{"formula": "CsPbBr3", "sg": "R-3c", "xc": "TPSS", "remark": "doubtful: it includes the strain energy of another functional's geometry", "formation energy [eV per atom]": -1.41}
{"formula": "AlO₆ScZn₃", "sg": "R3m", "case": "at 1.5 GPa", "xc": "r²SCAN", "change in volume [%]": -0.838}
{"formula": "CoAu3In4", "sg": "P-3m1", "xc": "PET-OMat-S (machine-learned potential)", "shear modulus (Hill average) [GPa]": 17.40, "Young's modulus (Hill average) [GPa]": 48.58, "elastic constant C11 [GPa]": 90.50, "elastic constant C12 [GPa]": 73.34, "elastic constant C13 [GPa]": 58.94, "elastic constant C33 [GPa]": 146.2}
{"formula": "K₆OSe₂", "sg": "P-3m1", "xc": "TASK", "remark": "doubtful", "hole mass (harmonic mean over directions) [m_e]": 4.411}
{"formula": "cesium lead iodide (CsPbI₃)", "sg": "Cmcm", "case": "+1.6% biaxial strain in the (001) plane", "xc": "mTASK", "median energy of the optical transitions [eV]": 6.321}
{"formula": "ordered PbSnSe₀.₂₅Te₁.₇₅", "sg": "R3m", "case": "at 6 GPa", "xc": "r²SCAN", "lattice constant a [Å]": 4.374, "lattice constant c [Å]": 85.67, "density [g/cm³]": 7.987, "mean distance to the nearest neighbour [Å]": 3.068, "shortest distance from Sn to its first shell of neighbours [Å]": 3.069, "longest distance from Sn to its first shell of neighbours [Å]": 3.084}
{"formula": "ordered W₀.₅Mo₀.₅O₃", "case": "2D sheet, -0.8% biaxial strain in its plane", "xc": "HSE12s", "remark": "doubtful", "electron affinity [eV]": 6.80}
{"formula": "C₄Cr₂Hf₃N", "sg": "R3m", "xc": "rMS-RPBEl", "remark": "doubtful: it includes the strain energy of another functional's geometry", "formation energy [eV per atom]": -0.58}
{"formula": "C₄H₆I₂N₂Zn", "sg": "Cmcm", "case": "at 4 GPa", "xc": "rVV10", "remark": "without LO-TO splitting", "highest zone-center phonon [cm⁻¹]": 3129}
{"formula": "AlNi₃Pd₃Ti₅", "sg": "Imm2", "case": "at 12 GPa", "xc": "GGA-PBEsol", "density of states within about 0.4 eV of the Fermi level [states/eV per atom]": 0.991}
{"formula": "Al₃Ga₃Sb₇Sc", "sg": "R3m", "xc": "PET-OMat-S+D3(BJ) (machine-learned potential)", "shear modulus (Hill average) [GPa]": 22.02, "Young's modulus (Hill average) [GPa]": 57.60, "elastic constant C11 [GPa]": 84.29, "elastic constant C12 [GPa]": 32.30, "elastic constant C13 [GPa]": 29.30, "elastic constant C33 [GPa]": 99.72}
{"formula": "BeMg₃S₂Se₂", "sg": "R3m", "case": "-2.25% biaxial strain in the (10-10) plane", "xc": "r²SCAN", "remark": "doubtful", "electron effective mass [electron masses]": 0.45}
{"formula": "TaAu5", "sg": "P4/mmm", "case": "+1.5% uniaxial strain along [100], other dimensions held", "xc": "LAK", "density of states within about 0.2 eV of the Fermi level [states/eV per atom]": 0.407}
{"formula": "ordered MgSn₀.₇₅Ge₀.₂₅As₂", "sg": "P1", "case": "+2% uniaxial strain along [001]", "xc": "GGA-PBEsol", "electron effective mass [electron masses]": 0.06}
{"formula": "VTa8", "sg": "I4/mmm", "xc": "r²SCAN", "bulk modulus [GPa]": 201}
{"formula": "CuInO₃SSr₂", "sg": "P4/nmm", "xc": "HSE", "calculated band gap [eV]": 2.01, "measured": "band gap 2.29 eV (powder, diffuse reflectance)"}